MACE-MPA-0 (machine-learned potential) run on trigonal Mn3Fe3SnGe (No. 156), 2/2 superlattice finished: average volume per atom = 13.1 Å^3/atom
SCAN run on orthorhombic FeNiB2 (No. 38) finished: calculated E_gap = 0.00 eV
GGA-PBE run on orthorhombic ordered Ta0.5Nb0.5N (No. 25), 2/2 superlattice finished: average distance between Ta and its 6 nearest neighbours = 2.234 Å
SevenNet-l3i5 (machine-learned potential) run on trigonal Mg2LiAu (No. 164), 3/3 superlattice finished: K0 = 44 GPa
WC run on alpha-ZrSi (remark: doubtful: the average over energy may be far from the value at the Fermi level itself, and can even change the other way) finished: mean density of states in a window of roughly ±0.4 eV centred on EF = 0.312 states/eV per atom
GGA-PBEsol run on trigonal Li2FeO2 (No. 164) finished: mean density of states in a window of roughly ±0.4 eV centred on EF = 0.340 states/eV per atom, electron spin polarization in an energy window around EF = -99.99 %, highest spin moment of any atom = 3.532 μ_B
PBE+D3(BJ) run on Bi2Se2Te, 2D slab, parallel bilayer, Se-on-Se stacking finished: unit-cell parameter a = 4.194 Å, average nearest-neighbor distance = 2.939 Å, out-of-plane distance between the outermost atoms = 18.14 Å, vertical separation of the two layer centers = 10.82 Å
DFT-LDA run on trigonal ordered Zr0.5Ti0.5Se2 (No. 164), 2/2 superlattice finished: average volume per atom = 22.0 Å^3/atom [measured: Zr0.5Ti0.5Se2 (P2/m): volume 23.13 Å³/atom (diffraction)]
PBE+D3(BJ) run on GaS, 2D slab, 2L, θ = 180°, S atop S finished: E_vac − E_CBM = 3.78 eV
PET-OMat-S (machine-learned potential) run on HfCoNi (Imma), 1 + 1 superlattice finished: ΔEf = -0.42 eV per atom
HSE run on InSe, 2D slab, 2L, θ = 180°, Se atop Se finished: calculated E_gap = 1.98 eV
r²SCAN run on orthorhombic TiVSiGe (No. 59), 1/1 superlattice finished: average distance between Ge and its 12 nearest neighbours = 2.783 Å
GGA-PBE run on Si2N2O (Cmc21) finished: hole eff. mass (directional harmonic avg.) = 2.388 m₀
rSCAN run on WGeSi (Cmmm) (remark: doubtful: it includes the strain energy of another functional's geometry) finished: ΔEf = -0.07 eV per atom
SevenNet-l3i5+D3(BJ) (machine-learned potential) run on tetragonal PbZrO3 (No. 99) finished: ΔEf = -2.47 eV per atom
r²SCAN run on Cd2AsCl (P3m1) (remark: doubtful: it includes the strain energy of another functional's geometry) finished: ΔEf = -0.50 eV per atom